GGA-PBEsol predicts that rhombohedral Li4AgBr5 in R3m has a calculated direct band gap of 2.371 eV. GGA-PBEsol predicts that trigonal KYS2 in P-3m1 (in the unit cell of KBiS2) has a calculated direct band gap of 3.012 eV. HSE gives monoclinic Cu2GeS3 in Cc (+1.5% biaxial (010) strain at constant perpendicular cell length) a calculated direct band gap of 1.239 eV, an elastic strain energy of 4.399 meV/atom and an average in-plane normal stress (+ tensile, − compressive) of 2.426 GPa. In the lab, unstrained Cu2GeS3 (Cc) shows a band gap of 1.59 eV (exciton photoluminescence). HSE gives Cs2K2TiTe4 in C222 a calculated direct band gap of 2.526 eV. HSE gives tetragonal InO in I4/mmm (+2% biaxial (001) strain at constant perpendicular cell length) a calculated direct band gap of 1.250 eV. GGA-PBEsol predicts that tetragonal Ga5PAs4 in I-4m2 has a calculated direct band gap of 0.665 eV. When Ga5PAs4 (alloy, F-43m) is measured, the band gap is 1.62 eV (300 K). HSEsol predicts that rhombohedral PbZn3Se2Te2 in R3m (in the unit cell of HgZn3Se2Te2) has a calculated direct band gap of 1.401 eV. evGW@r2SCAN predicts that orthorhombic BaSr5Si2O10 in Fmm2 (biaxially strained by -3.6% in the (001) plane) has a calculated direct band gap of 6.179 eV. LDA predicts that LaVO4 in P4/nbm (at 3 GPa) has a calculated direct band gap of 2.538 eV. r²SCAN gives trigonal In2Ga2PAs3 in P3m1 (uniaxial strain ε = +2.4% along [0001]) (remark: doubtful: the gap is so narrow that the bands may be crossed or inverted) a calculated direct band gap of 0.020 eV. mBJ predicts that trigonal AlB2N3 in P3m1 (under uniaxial strain of +1% in the [11-20] direction, other dimensions fixed) has a calculated direct band gap of 5.709 eV. N12 gives orthorhombic Al3As2Sb in Imm2 a calculated direct band gap of 1.102 eV. HSE gives triclinic LiSn2Br5 in P1 a calculated direct band gap of 2.523 eV. PBE0+SOC gives beta′-MoO3 (+2.25% [010]/[001] shear strain) a calculated direct band gap of 3.583 eV. In the lab, MoO3 (orthorhombic alpha-MoO3, Pnma) shows a smallest direct gap of 3.2 eV (nanostructure, diffuse reflectance spectroscopy). DD-r2SCANH predicts that tetragonal AuAlS2 in I-42d has a calculated direct band gap of 2.188 eV. DSH predicts that trigonal BaZnAsH in P3m1 (in the unit cell of BaZnPH) has a calculated direct band gap of 2.445 eV.